monoclinic Ca2BiTaO6 [C2/m, monoclinic] was studied in r2SCAN, where its theoretical VBM–CBM gap equals 2.67 eV.

trigonal Al3B3N3SbP2 [P31m, trigonal] (+1.5% biaxial strain in the (0001) plane) was studied in PBEsol+D3(BJ), where its theoretical VBM–CBM gap equals 0.52 eV.

Within PBEsol, tetragonal In2Ag2Sn3 [I4/mmm, tetragonal] is found to have a theoretical VBM–CBM gap of 0.00 eV.

Within vdW-DF2, WSn2PtTe8 [P3m1] is found to have a theoretical VBM–CBM gap of 0.00 eV.

monoclinic PbCdSn2Te4 [P2/m, monoclinic] was studied in r2SCAN-L, where its theoretical VBM–CBM gap equals 0.00 eV.

Within HSE06, orthorhombic Pb2In2O5 [Immm, orthorhombic] is found to have a theoretical VBM–CBM gap of 1.77 eV.

Within B3LYP, hexagonal TiSiC2 [P6_3mc, hexagonal] is found to have a theoretical VBM–CBM gap of 2.47 eV.

Within r2SCAN, Zr6GeSi [P-6m2] is found to have a theoretical VBM–CBM gap of 0.00 eV.

BiSbSe2Te [P3m1] (on the lattice of InSbSe2Te) was studied in HSE12, where its theoretical VBM–CBM gap equals 0.77 eV. In the lab, unstrained BiSbSe2Te (tetradymite solid solution, R-3m) shows a band gap of 0.3 eV (77 K, scanning tunneling spectroscopy).

Within r2SCAN, orthorhombic In3BP4 [Imm2, orthorhombic] (-1.2% biaxial strain in the (001) plane) is found to have a theoretical VBM–CBM gap of 0.00 eV.

trigonal Al3SbAs2 [P-3m1, trigonal] (P-3m1 order with 17% unlike pairs) was studied in HSE06, where its theoretical VBM–CBM gap equals 0.00 eV.

monoclinic InGaAl3Sb5 [Cm, monoclinic] (+1.6% biaxial strain in the (001) plane, other dimensions held) was studied in HSE06, where its theoretical VBM–CBM gap equals 1.12 eV.

hexagonal W3GaC2 [P6_3/mmc, hexagonal] (-0.8% biaxial strain in the (0001) plane) was studied in HSE06, where its theoretical VBM–CBM gap equals 0.00 eV.

Within PBEsol+DMFT, cubic Y2Ru2O7 [Fd-3m, cubic] (-2% biaxial strain in the (001) plane) is found to have a theoretical VBM–CBM gap of 0.00 eV.

Within HSE06, tetragonal TaZnAl2 [I-4m2, tetragonal] is found to have a theoretical VBM–CBM gap of 0.00 eV.

rhombohedral Hf3Mo2C2N3 [R3m, rhombohedral] (at 7.5 GPa) was studied in r2SCAN+SOC, where its theoretical VBM–CBM gap equals 0.00 eV.

Within HSE06, InAl5P2As4 [P3m1] (-0.5% biaxial strain in the (0001) plane) is found to have a theoretical VBM–CBM gap of 1.32 eV.

trigonal Cu3Pb3Se5Te [P3m1, trigonal] (on the lattice of Sn3Pb3Se5Te) was studied in HSE06, where its theoretical VBM–CBM gap equals 0.00 eV.

cubic PtNi [P2_13, cubic] was studied in HSE06, where its theoretical VBM–CBM gap equals 0.00 eV. Measurements on Pt0.5Ni0.5 (alloy, disordered fcc, Fm-3m) find a band gap of 0 eV (a metal, no gap).

Within HSE12s, orthorhombic Co4RhNiAl6 [Imm2, orthorhombic] is found to have a theoretical VBM–CBM gap of 0.00 eV.

rhombohedral Be2Zn5S7 [R3m, rhombohedral] (+3% biaxial strain in the (0001) plane, other dimensions held) was studied in HSE06, where its theoretical VBM–CBM gap equals 3.49 eV.

tetragonal Ba6Bi3Se2 [I4/mmm, tetragonal] was studied in LDA, where its theoretical VBM–CBM gap equals 0.00 eV.

Within PBEsol+DMFT, rhombohedral VSn2S6 [R-3, rhombohedral] is found to have a theoretical VBM–CBM gap of 0.00 eV.

Within SOGGA11-X, cubic Cs2NaYbCl6 [Fm-3m, cubic] (+2.4% biaxial strain in the (001) plane, other dimensions held) (remark: 4f levels left out) is found to have a theoretical VBM–CBM gap of 8.14 eV. In the lab, Cs2NaYbCl6 (Fm-3m) shows an optical gap of 4.12 eV (nanostructure, UV-vis absorption).

Within LDA, tetragonal MgCdS2 [P4/mmm, tetragonal] (at 3 GPa) is found to have a theoretical VBM–CBM gap of 0.00 eV.

Within PBEsol, trigonal Nb2Co [P-3m1, trigonal] (-3% biaxial strain in the (0001) plane) is found to have a theoretical VBM–CBM gap of 0.00 eV.

Within HSEsol, tetragonal CsSrBi [P4/nmm, tetragonal] (at 1 GPa) is found to have a theoretical VBM–CBM gap of 1.41 eV.

HfPt2S3Se3 [P3m1] was studied in LDA, where its theoretical VBM–CBM gap equals 0.16 eV.

Within r2SCAN+D3(BJ)-ATM, orthorhombic CS2 [Pnma, orthorhombic] (at 1.5 GPa) is found to have a theoretical VBM–CBM gap of 2.71 eV.

Within HSE06, monoclinic BiS2 [C2/c, monoclinic] is found to have a theoretical VBM–CBM gap of 1.12 eV. In experiments on BiS2 (C2/m), the optical gap is 1.1 eV (at an unstated temperature, by UV-Vis-NIR spectroscopy).

Within HSE06, tetragonal LiGaCl4 [I-4, tetragonal] (at 0.5 GPa) is found to have a theoretical VBM–CBM gap of 6.35 eV.

trigonal NbW3Se5Te3 [P3m1, trigonal] (-1.5% uniaxial strain along [0001]) was studied in HSE06, where its theoretical VBM–CBM gap equals 0.00 eV.